First-principles data

Sr2RuBiO6 [P4/mmm] by SevenNet-l3i5 (machine-learned potential) => volume 14.7 Å³/atom
rhombohedral Pb<sub>2</sub>SSe [#166] by optB88-vdW => volume 28.7 Å³/atom
tetragonal Ca<sub>2</sub>AgInO<sub>4</sub> [#123] by SevenNet-0 (machine-learned potential) => volume 17.6 Å³/atom
C14 ScFe<sub>2</sub>, biaxial ε<sub>∥</sub> = -3%, (10-10) plane by PET-OMat-S (machine-learned potential) => volume 13.4 Å³/atom; vs experimental value: unstrained ScFe2 (Fd-3m): volume = 14.53 Å³/atom (diffraction)
moganite (SiO<sub>2</sub>) by SevenNet-0 (machine-learned potential) => volume 13.9 Å³/atom; vs experimental value: volume = 12.67 Å³/atom (298 K, diffraction)
orthorhombic FeCoB [#46], biaxial ε<sub>∥</sub> = +1.5%, (001) plane by DFT-LDA => volume 8.4 Å³/atom
rhombohedral YScAl<sub>2</sub>As<sub>4</sub> [#166] by PET-OMAD-S (machine-learned potential) => volume 19.9 Å³/atom
monoclinic Zr<sub>2</sub>WTiSi<sub>4</sub> [#6], uniaxially strained by -2.4% along [100] by SevenNet-l3i5 (machine-learned potential) => volume 15.9 Å³/atom
Cd3SeTe2 [C2/m] by GGA-PBEsol => volume 25.5 Å³/atom
cubic Sr<sub>2</sub>NbGaO<sub>6</sub> [#225] by MACE-MPA-0 (machine-learned potential) => volume 12.8 Å³/atom
tetragonal BaFe<sub>2</sub>As<sub>2</sub> [#139], biaxial ε<sub>∥</sub> = -0.75%, (110) plane by GGA-PBE (remark: doubtful) => volume 19.7 Å³/atom; vs experimental value: unstrained BaFe2As2 (I4/mmm): volume = 20.43 Å³/atom (293 K, diffraction)
WCoCuAl [P4mm] by MACE-MPA-0 (machine-learned potential) (remark: doubtful: it relaxed to a cell whose proportions differ from the given one's by over 8%) => volume 13.0 Å³/atom